When AsY (NaCl type, Fm-3m) at ambient pressure is measured, a = 5.786 Å. When AsY (cubic, Fm-3m) at ambient pressure is measured, the density is 5.59 g/cm³. We ran GGA-PBE on rock-salt AsY (external pressure of 4.5 GPa) and found that its lattice parameter a is 5.719 Å, its ρ is 5.817 g cm⁻³, its mean nearest-neighbour (NN) spacing is 2.860 Å, its min. As–1NN distance is 2.860 Å, its longest As–neighbour distance in the first coordination sphere is 2.860 Å and its relative volume variation is -5.154 %.
When BaCl₂ in P-62m, #189 (uniaxially strained by -3% along [0001], zero transverse strain) is calculated with GGA-PBEsol, the softest optical mode frequency at q = 0 (negative if unstable) is 52.01 cm⁻¹ and the orientationally averaged electronic relative permittivity ε_r,∞ is 3.460.
We ran SevenNet-l3i5 (machine-learned potential) on CrMoN₂ in P-3m1, #164 (P-3m1-ordered, unlike-pair fraction 62%) (remark: doubtful: the cells may differ in a second way, such as a distortion that only some of them made, so their differences needn't come from the stated change) and found that its average volume per atom is 9.3 Å3/atom.
In the lab, GdZn (Pm-3m) shows a volume of 23.68 Å³/atom (diffraction). We ran SevenNet-0 (machine-learned potential) on CsCl-type GdZn and found that its average volume per atom is 23.6 Å3/atom.
We ran GGA-PBE on AlInO₃ in R3c, #161 and found that its average volume per atom is 10.5 Å3/atom.
When an atomically thin sheet of Mo₂ReSe₈W (lattice fixed to that of WMo₂ReS₈) is calculated with GGA-PBE, the mean nearest-neighbour (NN) spacing is 2.518 Å, the thickness d from the bottommost to the topmost atom is 3.547 Å and the mean bond length between the Se site and its 3 nearest neighbours is 2.529 Å.
When Nb₃O₈Ta in Cmmm, #65 (+2% biaxial strain parallel to (001), zero out-of-plane strain) is calculated with GGA-PBEsol (remark: doubtful), the strain energy per atom is 15.54 meV/atom.
When Ag2In2SSe3 in C2 (-2.25% uniaxial strain along [100]) is calculated with LDA, the computed VBM–CBM gap is 0.00 eV.
We ran PBE+D3 on SSb₂Te₂ in R3m, #160 (external pressure of 6 GPa) and found that its softest optical mode frequency at q = 0 (negative if unstable) is 64.51 cm⁻¹.
When InP (F-43m) is measured, the bulk modulus is 71 GPa (from measured elastic constants). We ran r²SCAN+D3(BJ) on wurtzite InP and found that its bulk modulus is 71 GPa.
We ran r²SCAN on InN₆Sc₅ in P2/m, #10 and found that its E_f is -1.80 eV per atom.
When AgCoSn₈ in C222, #21 is calculated with GGA-PBEsol, the ρ is 7.984 g cm⁻³, the mean nearest-neighbour (NN) spacing is 2.682 Å, the lattice parameter a is 6.419 Å, the cell parameter along the b axis is 11.38 Å, the lattice parameter c is 6.356 Å and the mean bond length between the Ag site and its 8 nearest neighbours is 2.877 Å.
When Al₂C₃Zr₅ in R-3m, #166 ((11-20) in-plane biaxial strain of -0.8%) is calculated with GGA-PBEsol, the average volume per atom is 16.0 Å3/atom.
Experiment gives GaN (2H, P63mc) a band gap of 3.4 eV. We ran HSE06 on GaN in P6₃/mmc, #194 and found that its computed min. direct gap is 3.023 eV.
We ran vdW-DF2 on BiO₈Sc₂Ta in I-4, #82 (lattice fixed to that of Sc₂TaNbO₈) and found that its harmonic mean of the directional hole effective masses is 1.771 m_e.
We ran PBE0@PBE on Li₄O₅Te in P-1, #2 ((010) in-plane biaxial strain of -3%) and found that its computed min. direct gap is 5.707 eV.